Sr2CaZn9 [C2/m], (100) surface, 13.5 Å film | hybrid DFT (HSE06) | E_vac − EF: 2.82 eV
ScLiSi₂O₆ [C2/c, monoclinic], (001) face, 7.5-Å-thick slab | r2SCAN+D3(BJ) | theoretical minimum direct energy gap: 2.752 eV
GaAlBAs3 [Cm], (010) surface, 3.8 Å film | WC | electron affinity (EA): 3.55 eV
Ir₂₃TaNb₈ [P4/mmm, tetragonal] | DFT-PBEsol | near-Fermi-level density of states (DOS, window half-width ≈ 0.4 eV): 0.470 states/eV per atom
D024 Pt₃Zr, (0001) face, 20.8-Å-thick slab | DFT (LDA) (remark: doubtful: it includes the strain energy of another functional's geometry) | surface energy γ: 2.48 J m⁻²
Au3Cu7 [P-1], neutral Cu vacancy (site 4 of 4), 30-atom cell | HLE17 | near-Fermi-level density of states (DOS, window half-width ≈ 0.4 eV): 0.242 states/eV per atom
ordered Ni₇Ga₀.₅Al₀.₅ [P4/mmm, tetragonal], neutral nickel vacancy (VNi) (site 2 of 5), 32-atom host supercell | PBEsol+DMFT | largest long-lived d-shell local moment in the paramagnetic state: 0.283 Bohr magnetons | max. d-shell μ_inst: 1.040 Bohr magnetons
trirutile Cr₂TeO₆, (001) face, 13.7-Å-thick slab | hybrid DFT (HSE06) (remark: doubtful: the cell's symmetry or starting geometry may have kept it from a lower structure) | shortest interatomic distance: 1.577 angstrom
TaSe2 [R-3m], sheet, 4 layers | r2SCAN+rVV10 | E_vac − EF: 4.81 eV [observed: TaSe2 (P63/mmc): work function 5.5 eV (film, 4 layers, in-situ ultraviolet photoemission)]
Cd₈SSe₂Te₅ [Pmm2, orthorhombic], antimony-on-tellurium substitution (SbTe) (site 1 of 3), 1-in-10 replacement | hybrid DFT (HSE06) | theoretical electronic gap between occupied and empty levels: 0.000 eV
Zr3S3Se2Te [P3m1], P substituting for Se (site 2 of 2), 25% P | HSE06+D3(BJ) | near-Fermi-level density of states (DOS, window half-width ≈ 0.4 eV): 0.153 states/eV per atom
Ca2MgAu3Al4 [C222] | r2SCAN+D3(BJ)-ATM | near-Fermi-level density of states (DOS, window half-width ≈ 0.4 eV): 0.467 states/eV per atom
HgZn₂CdSe₄ [I4̄, tetragonal] | DFT (LDA) | mean atomic volume: 24.8 Å^3/atom
GaPt₂Ti [P6₃/mmc, hexagonal] | DFT-PBEsol | near-Fermi-level density of states (DOS, window half-width ≈ 0.2 eV): 0.526 states/eV per atom | G_VRH: 59.61 GPa | VRH-averaged elastic modulus E: 162.9 GPa | elastic modulus C11: 315.9 GPa | elastic modulus C12: 164.7 GPa | elastic modulus C13: 132.2 GPa
Al₄PtCa [P2₁/m, monoclinic], lead-on-aluminum substitution (PbAl) (4-fold site), 1-in-16 replacement | WC (remark: doubtful: it includes the strain energy of another functional's geometry) | substitution energy E_sub: 1.46 eV
Al₅IrCo₄ [C2/m, monoclinic] | DFT (r2SCAN) | cell length a: 7.016 angstrom | cell parameter along the b axis: 4.049 angstrom | cell parameter along the c axis: 8.602 angstrom | mass per unit volume: 7.950 g cm⁻³ | average nearest-neighbor distance ⟨dNN⟩: 2.435 angstrom | average distance from Ir to its 8 nearest neighbors: 2.514 angstrom